First-principles data

Compound, Space group, System, Theory, Semilocal IP [eV], Depth of the conduction band minimum below the vacuum level in semilocal DFT [eV], expt.
rhombohedral K2Mg(CO3)2, R-3m, (0001) facet, r2SCAN+rVV10, 3.60, -1.35, -
antifluorite K2PdCl6, -, (1 1 1) facet, r2SCAN+rVV10, 7.09, 5.77, -
monoclinic YBi2TcO8, C2/m, (0 0 1) facet, r2SCAN, 7.75, 5.82, -
tetragonal PbHfSnO6, P4_2nm, (1 1 0) facet, r2SCAN+rVV10, 8.00, 5.94, -
orthorhombic GeS, -, (0 1 1) facet, r2SCAN+rVV10, 5.45, 4.22, "GeS (Pnma): electron affinity 4.11 eV (photoemission ionisation energy minus band gap); GeS (orthorhombic layered, Pnma): ionisation energy 5.74 eV (XPS)"
defect chalcopyrite CdGa2Se4, I-4, (100) surface, r2SCAN+rVV10, 6.77, 4.82, -
rhombohedral CaPb(BO3)2, R-3, (10-14) facet, r2SCAN+rVV10, 7.22, 4.37, -
cubic In2Ge2O7, -, (2 1 0) facet, r2SCAN+rVV10, 7.27, 5.17, -
orthorhombic LiInO2, Pna2_1, "(0 1 0) facet, atoms: as cut", r2SCAN+rVV10, 5.98, 3.83, -
Tl3PaS4, I-43m, (110) surface, r2SCAN+rVV10, 5.28, 4.32, -
monoclinic ZrS2Cl2, C2/m, (0 0 1) facet, r2SCAN+rVV10, 6.32, 4.72, -
orthorhombic TlOCl, Pmmn, (0 0 1) facet, r2SCAN+rVV10, 7.81, 6.73, -
NeAs4XeO6, Cm, (010) surface, r2SCAN+rVV10, 6.36, 1.70, -
orthorhombic LiGaO2, Pmc2_1, (1 1 0) facet, r2SCAN+rVV10, 7.05, 3.27, -
tetragonal HgTh(AsO4)2, I-4, (1 0 0) facet, r2SCAN+rVV10, 7.61, 4.87, -
tetragonal ThW2O8, I4/m, "(1 0 1) facet, against: GaAs", r2SCAN+rVV10, 9.16, 4.72, -
trigonal ZnInIO6, P312, (0001) facet, r2SCAN+rVV10, 8.40, 7.27, -
cubic MoSeBr, F-43m, (1 0 0) facet, r2SCAN+rVV10, 5.16, 4.06, -
monoclinic BiHgO2Cl, C2/c, (0 1 0) facet, r2SCAN+rVV10, 6.86, 4.63, -
AgCuAl2Te4, I-42m, (001) surface, r2SCAN+rVV10, 5.35, 4.17, -
monoclinic BiNbO3Cl2, C2/m, (0 0 1) facet, r2SCAN+rVV10, 7.03, 5.81, -
orthorhombic InAlSiS4, I222, (1 0 0) facet, r2SCAN, 6.04, 2.96, -
rhombohedral PbHg(BO3)2, R-3, (10-14) facet, r2SCAN+rVV10, 7.17, 6.10, -
tetragonal ThNBr, P4/nmm, (0 0 1) facet, r2SCAN+rVV10, 6.08, 3.32, -